Q: What does PBE give for rock-salt magnesium selenide (Fm-3m) (+3% [110] uniaxial strain, lateral dimensions fixed)?
A: The hole eff. mass (directional harmonic avg.) is 0.339 m_e, the energy difference ΔE with respect to the unstrained lattice is 6.748 meV atom⁻¹ and the uniaxial stress (tension positive) is 3.249 GPa.

Q: What does WC give for cubic perovskite CsHgF3 (under 5 GPa pressure) (remark: doubtful)?
A: The hole eff. mass (directional harmonic avg.) is 0.765 m_e.

Task: estimate the r2SCAN result for HfSiC2 (R3m) (uniaxial strain ∥ [0001]: -1%) (remark: doubtful).
Answer: hole eff. mass (directional harmonic avg.) 1.079 m_e

In the lab, unstrained ZnSe (zincblende, F-43m) shows a hole mass of 0.6 m_e.
Q: What does LAK give for zinc(II) selenide (with the lattice vectors of ZnS)?
A: The hole eff. mass (directional harmonic avg.) is 0.327 m_e.

Task: estimate the PBE+D3(BJ) result for hexagonal lanthanum oxysulphide ((0001)-plane biaxial strain: +1.6%).
Answer: hole eff. mass (directional harmonic avg.) 1.886 m_e, energy difference ΔE with respect to the unstrained lattice 5.533 meV atom⁻¹ and average in-plane normal stress (+ tensile, − compressive) 2.814 GPa

Task: estimate the LDA result for monoclinic zirconium oxide (remark: doubtful).
Answer: hole eff. mass (directional harmonic avg.) 2.325 m_e

Q: What does r2SCAN give for ceria (cerium(IV) oxide) ((001)-plane biaxial strain: -1.5%) (remark: doubtful)?
A: The hole eff. mass (directional harmonic avg.) is 1.378 m_e.

Task: estimate the PBE result for aluminium nitride (uniaxial strain ∥ [11-20]: +1%).
Answer: hole eff. mass (directional harmonic avg.) 0.653 m_e, energy difference ΔE with respect to the unstrained lattice 1.009 meV atom⁻¹ and uniaxial stress (tension positive) 3.115 GPa

Task: estimate the LDA result for RbN3 (P4/mmm).
Answer: hole eff. mass (directional harmonic avg.) 2.116 m_e, elastic stiffness constant C11 42.75 GPa, elastic stiffness constant C12 11.60 GPa, elastic stiffness constant C13 19.03 GPa and elastic stiffness constant C33 88.29 GPa

Q: What does WC give for zinc-blende boron monophosphide ((001)-plane biaxial strain: -2.4%)?
A: The hole eff. mass (directional harmonic avg.) is 0.275 m_e.

Task: estimate the WC result for CaMg2Sb2 (P-3m1) ((0001)-plane biaxial strain: -0.5%).
Answer: hole eff. mass (directional harmonic avg.) 0.214 m_e

Task: estimate the r2SCAN result for cubic BAs (F-43m) (+1.2% biaxial strain in the (001) plane).
Answer: hole eff. mass (directional harmonic avg.) 0.211 m_e, energy difference ΔE with respect to the unstrained lattice 3.662 meV atom⁻¹ and average in-plane normal stress (+ tensile, − compressive) 3.763 GPa

Task: estimate the LDA result for rhombohedral sodium azide (uniaxial strain ∥ [0001]: +3%).
Answer: hole eff. mass (directional harmonic avg.) 2.030 m_e, energy difference ΔE with respect to the unstrained lattice 3.458 meV atom⁻¹ and uniaxial stress (tension positive) 2.957 GPa

Task: estimate the r2SCAN result for K2Te (Fm-3m) (+1% uniaxial strain along [001]) (remark: doubtful).
Answer: hole eff. mass (directional harmonic avg.) 2.670 m_e

Q: What does r2SCAN give for BaCu2S2 (I4/mmm) (remark: doubtful)?
A: The hole eff. mass (directional harmonic avg.) is 0.495 m_e.

In the lab, ZnO (wurtzite, P63mc) at ambient pressure shows a hole mass of 0.59 m_e (single value).
Q: What does GLLB-SC give for zinc-blende ZnO (under 5 GPa pressure)?
A: The hole eff. mass (directional harmonic avg.) is 0.627 m_e.

Task: estimate the LDA result for BeZnS2 (P-4m2) (uniaxial strain ∥ [100]: -1.2%).
Answer: hole eff. mass (directional harmonic avg.) 0.424 m_e, energy difference ΔE with respect to the unstrained lattice 1.021 meV atom⁻¹ and uniaxial stress (tension positive) -1.604 GPa

Q: What does PBE+D3 give for MgHg2Te3 (I-4m2) (remark: doubtful: the gap is so narrow that the bands may be inverted)?
A: The hole eff. mass (directional harmonic avg.) is 0.073 m_e.

Measurements on CdGa2S4 (I-4) find a hole mass of 0.59 m_e (single crystal, 10 K, analysis of measured exciton spectra).
Task: estimate the PBEsol result for cadmium thiogallate (CdGa2S4).
Answer: hole eff. mass (directional harmonic avg.) 0.471 m_e, G_VRH 22.81 GPa, Hill-averaged Young's modulus 57.78 GPa, elastic stiffness constant C11 60.14 GPa and elastic stiffness constant C12 27.10 GPa

Experimentally, GaP (F-43m) has a hole mass of 0.6 m_e (cubic).
Q: What does WC give for gallium(III) phosphide?
A: The hole eff. mass (directional harmonic avg.) is 0.205 m_e.

Task: estimate the WC result for ordered ZnS0.5Te0.5 (R3m) (remark: doubtful: the gap is so narrow that the bands may be inverted).
Answer: hole eff. mass (directional harmonic avg.) 0.175 m_e

Q: What does PBE give for Ga2AlN3 (P3m1) ((0001)-plane biaxial strain: +2%)?
A: The hole eff. mass (directional harmonic avg.) is 0.474 m_e, the energy difference ΔE with respect to the unstrained lattice is 11.26 meV atom⁻¹ and the average in-plane normal stress (+ tensile, − compressive) is 8.003 GPa.

Task: estimate the LDA result for berndtite (tin(IV) sulfide) (P-3m1) (+1.5% biaxial strain parallel to (0001), zero out-of-plane strain).
Answer: hole eff. mass (directional harmonic avg.) 0.414 m_e, energy difference ΔE with respect to the unstrained lattice 5.031 meV atom⁻¹ and average in-plane normal stress (+ tensile, − compressive) 2.405 GPa

In the lab, unstrained SiC (3C, F-43m) shows a hole mass of 0.45 m_e.
Q: What does PBE+D3 give for 3C-SiC (F-43m) (-1% uniaxial strain along [110]) (remark: doubtful)?
A: The hole eff. mass (directional harmonic avg.) is 0.501 m_e, the energy difference ΔE with respect to the unstrained lattice is 1.496 meV atom⁻¹ and the uniaxial stress (tension positive) is -4.656 GPa.